First-principles data

When the S_Se defect (site 4 of 8) in trigonal Cd7HgSe8 (cadmium mercury selenide) (P3m1, no. 156) (1 in 24) is calculated with r²SCAN, the lattice parameter a is 4.337 angstrom, the c lattice constant is 28.29 angstrom, the mean distance between the dopant and its 4 nearest neighbours is 2.575 angstrom and the change in cell volume per atom is -0.513 %.

We ran r²SCAN on Ti substituting for Zr in ZrMoO4 (I41/amd) (1 in 4) and found that its lattice parameter a is 4.974 angstrom, its c lattice constant is 9.950 angstrom, its mean distance between the dopant and its 8 nearest neighbours is 2.117 angstrom and its change in cell volume per atom is -2.171 %.

When monoclinic As5 In8 P2 Sn1 (P2, no. 3) (middle pair) is calculated with r²SCAN, the lattice parameter a is 8.606 angstrom, the cell length b is 12.51 angstrom, the c lattice constant is 8.495 angstrom and the minimum distance between the two tin atoms is 6.038 angstrom.

We ran r²SCAN on N substituting for O (14-fold site) in Ba3GaO5 (I4/mcm) (1 in 20) and found that its lattice parameter a is 7.240 angstrom, its c lattice constant is 11.81 angstrom, its mean distance between the dopant and its 14 nearest neighbours is 3.066 angstrom and its change in cell volume per atom is 0.097 %.

We ran r²SCAN on In substituting for Ni in BaNiO2 (Cmcm) (1 in 8) and found that its lattice parameter a is 5.807 angstrom, its cell length b is 9.303 angstrom, its c lattice constant is 4.779 angstrom, its mean distance between the dopant and its 4 nearest neighbours is 2.123 angstrom and its change in cell volume per atom is 2.901 %.

We ran r²SCAN on tetragonal RhNi4Cu4 intermetallic (I4/mmm, no. 139) and found that its lattice parameter a is 7.553 angstrom, its c lattice constant is 3.580 angstrom, its ρ is 9.624 g cm⁻³, its average nearest-neighbor distance is 2.505 angstrom and its shortest interatomic distance is 2.487 angstrom.

When tetragonal CoPt3Ni4 intermetallic (P4/mmm, no. 123) is calculated with GGA-PBEsol, the lattice parameter a is 2.651 angstrom and the c lattice constant is 14.00 angstrom.

We ran HSE on rhombohedral RbBr (rubidium bromide) (R3m, no. 160) and found that its lattice parameter a is 4.817 angstrom, its c lattice constant is 25.35 angstrom, its ρ is 3.235 g cm⁻³, its average nearest-neighbor distance is 3.479 angstrom and its mean separation ⟨d⟩ between rubidium and its 6 closest neighbors is 3.492 angstrom. In the lab, RbBr (NaCl structure, Fm-3m) shows a density of 3.359 g/cm³.

When the Ru_Ge defect in tetragonal GeO2 (1 in 8) is calculated with HSE, the lattice parameter a is 4.419 angstrom, the c lattice constant is 2.897 angstrom, the mean distance between the dopant and its 6 nearest neighbours is 1.951 angstrom and the change in cell volume per atom is 1.716 %.

When orthorhombic N1 O3 Sr2 Ta1 (Cmcm, no. 63) is calculated with HSE, the lattice parameter a is 12.49 angstrom, the cell length b is 5.779 angstrom, the c lattice constant is 5.719 angstrom, the ρ is 6.730 g cm⁻³, the average nearest-neighbor distance is 2.139 angstrom and the mean separation ⟨d⟩ between tantalum and its 6 closest neighbors is 2.027 angstrom.

We ran r²SCAN on trigonal NaCu4S4 (sodium copper sulfide) (P-3m1, no. 164) and found that its lattice parameter a is 3.795 angstrom, its c lattice constant is 12.05 angstrom, its ρ is 4.479 g cm⁻³, its average nearest-neighbor distance is 2.288 angstrom and its shortest interatomic distance is 2.097 angstrom. In the lab, it shows a = 3.83, c = 12.07 Å.

We ran r²SCAN on orthorhombic MnPt3O6 (manganese platinum oxide) (Cmmm, no. 65) (remark: not the ground state) and found that its lattice parameter a is 7.142 angstrom, its cell length b is 10.03 angstrom and its c lattice constant is 3.187 angstrom.

When RhPt3 (P4/mmm) (under +2.4% of biaxial strain in the (001) plane) is calculated with GGA-PBEsol, the lattice parameter a is 3.977 angstrom and the c lattice constant is 3.767 angstrom.

We ran r²SCAN on Ta2RuCo5 (Cmmm) and found that its lattice parameter a is 7.305 angstrom, its cell length b is 7.324 angstrom, its c lattice constant is 3.646 angstrom, its ρ is 12.90 g cm⁻³, its average nearest-neighbor distance is 2.556 angstrom and its mean separation ⟨d⟩ between cobalt and its 12 closest neighbors is 2.580 angstrom.

When the In_Sn defect in orthorhombic Ge4 Si3 Sn1 (Fmm2, no. 42) (1 in 4) is calculated with r²SCAN, the lattice parameter a is 7.996 angstrom, the cell length b is 16.07 angstrom, the c lattice constant is 11.42 angstrom, the mean distance between the dopant and its 4 nearest neighbours is 2.596 angstrom and the change in cell volume per atom is -0.028 %.

We ran r²SCAN on the Se_S defect (site 2 of 4) in monoclinic Y5S7 (yttrium sulfide) (C2/m, no. 12) (1 in 21) and found that its lattice parameter a is 12.88 angstrom, its cell length b is 3.812 angstrom, its c lattice constant is 11.64 angstrom, its mean distance between the dopant and its 4 nearest neighbours is 2.805 angstrom and its change in cell volume per atom is 0.638 %.

We ran r²SCAN on Na substituting for Zn in ZnO2 (Pa-3) (1 in 16) and found that its lattice parameter a is 4.885 angstrom, its mean distance between the dopant and its 6 nearest neighbours is 2.250 angstrom and its change in cell volume per atom is 0.760 %.

When rhombohedral Ba3SrMg8 intermetallic (R3m, no. 160) is calculated with GGA-PBEsol, the lattice parameter a is 6.500 angstrom and the c lattice constant is 31.64 angstrom.

We ran r²SCAN on WPt6Ag (P4/mmm) and found that its lattice parameter a is 3.983 angstrom and its c lattice constant is 7.785 angstrom.

We ran HSE on the P_O defect (3-fold site) in sodalite-type Ca4Al6O13 (1 in 26) and found that its lattice parameter a is 8.846 angstrom, its mean distance between the dopant and its 2 nearest neighbours is 2.304 angstrom and its change in cell volume per atom is 1.607 %.

We ran GGA-PBEsol on the Mg_Al defect (next to 5 As and 1 P) in monoclinic Al6 As4 Ga1 P3 (C2/m, no. 12) (1 in 18) and found that its lattice parameter a is 12.18 angstrom, its cell length b is 3.630 angstrom, its c lattice constant is 11.02 angstrom, its mean distance between the dopant and its 6 nearest neighbours is 2.704 angstrom and its change in cell volume per atom is 0.432 %.

When orthorhombic Ag1 C1 N1 O1 (Cmcm, no. 63) is calculated with r2SCAN+rVV10 (remark: doubtful), the lattice parameter a is 3.564 angstrom. As measured, it has a = 3.88, b = 10.752, c = 5.804 Å (crystal structure redetermination, on the paper's own axes).

When triclinic Hg5 Se1 Te5 Zn1 (P1, no. 1) is calculated with r²SCAN, the lattice parameter a is 4.533 angstrom, the cell length b is 9.091 angstrom and the c lattice constant is 10.21 angstrom.

We ran r²SCAN on C substituting for N (site 3 of 3) in B3N2P (C222) (1 in 8) and found that its lattice parameter a is 3.939 angstrom, its cell length b is 11.79 angstrom, its c lattice constant is 4.020 angstrom, its mean distance between the dopant and its 4 nearest neighbours is 1.660 angstrom and its change in cell volume per atom is 0.405 %.